{"formula": "α-AlLiO2", "case": "under uniaxial strain of +1% in the [0001] direction, other dimensions fixed", "xc": "GGA-PBEsol", "remark": "without LO-TO splitting", "ω_max(Γ) [cm^-1]": 712}
{"formula": "K6CSe", "sg": "R-3m", "xc": "AM05", "remark": "without LO-TO splitting", "ω_max(Γ) [cm^-1]": 287}
{"formula": "Sn2GeSi", "sg": "P-4m2", "case": "at 1.5 GPa", "xc": "GGA-PBEsol", "remark": "without LO-TO splitting", "ω_max(Γ) [cm^-1]": 345}
{"formula": "Ni2SrAs2", "sg": "No. 139", "case": "under biaxial strain of +3% in the (001) plane, other dimensions fixed", "xc": "GGA-PBE", "remark": "without LO-TO splitting", "ω_max(Γ) [cm^-1]": 202}
{"formula": "TiN", "sg": "Fm-3m", "case": "on the lattice of HfN", "xc": "r2SCAN meta-GGA", "remark": "without LO-TO splitting", "ω_max(Γ) [cm^-1]": 307}
{"formula": "AlGa2As3", "sg": "No. 156", "xc": "PET-OMAD-S (machine-learned potential)", "remark": "without LO-TO splitting", "ω_max(Γ) [cm^-1]": 356}
{"formula": "Mg2HgSeTe2", "sg": "I-4m2", "case": "+1.2% biaxial strain in the (001) plane", "xc": "GGA-PBE", "remark": "without LO-TO splitting", "ω_max(Γ) [cm^-1]": 259}
{"formula": "Co3Pd", "sg": "R-3m", "xc": "PET-OMat-S (machine-learned potential)", "remark": "without LO-TO splitting", "ω_max(Γ) [cm^-1]": 259}
{"formula": "PtCo7Fe8", "sg": "No. 123", "xc": "SevenNet-l3i5 (machine-learned potential)", "remark": "without LO-TO splitting", "ω_max(Γ) [cm^-1]": 364}
{"formula": "Ti2NF2Cl", "sg": "Pmmm", "xc": "SevenNet-0 (machine-learned potential)", "remark": "without LO-TO splitting", "ω_max(Γ) [cm^-1]": 506}
{"formula": "Nb3SnPb2O9", "sg": "No. 123", "xc": "SevenNet-l3i5 (machine-learned potential)", "remark": "without LO-TO splitting", "ω_max(Γ) [cm^-1]": 538}
{"formula": "alpha-GeTe", "sg": "No. 160", "case": "(0001) in-plane biaxial strain of -0.8%", "xc": "GGA-PBEsol", "remark": "without LO-TO splitting", "ω_max(Γ) [cm^-1]": 128, "measured": "unstrained GeTe (R3m): highest zone-centre phonon 123 cm⁻¹ (Raman)"}
{"formula": "Au7Ta", "sg": "No. 229", "xc": "revPBE", "remark": "without LO-TO splitting", "ω_max(Γ) [cm^-1]": 130}
{"formula": "BaCaZr2O6", "sg": "Pmm2", "xc": "MACE-MPA-0 (machine-learned potential)", "remark": "without LO-TO splitting", "ω_max(Γ) [cm^-1]": 731}
{"formula": "AlInScN3", "sg": "No. 12", "xc": "SevenNet-l3i5 (machine-learned potential)", "remark": "without LO-TO splitting", "ω_max(Γ) [cm^-1]": 690}
{"formula": "Ca4CSeI2", "sg": "No. 12", "xc": "MACE-MPA-0 (machine-learned potential)", "remark": "without LO-TO splitting", "ω_max(Γ) [cm^-1]": 347}